Cu6SbAsSe8 (Amm2), -0.75% biaxial strain in the (001) plane / PBEsol / DOS within ~0.4 eV of E_F: 0.386 states/eV per atom / strain energy: 0.535 meV/atom / average in-plane stress (tensile positive): -0.521 GPa
ilmenite LN, -2.25% biaxial strain parallel to (0001) / HSE06@PBE / calculated E_gap: 5.84 eV; vs measured: unstrained LiNbO3 (R3c): band gap 3.76 eV (powder, diffuse reflectance)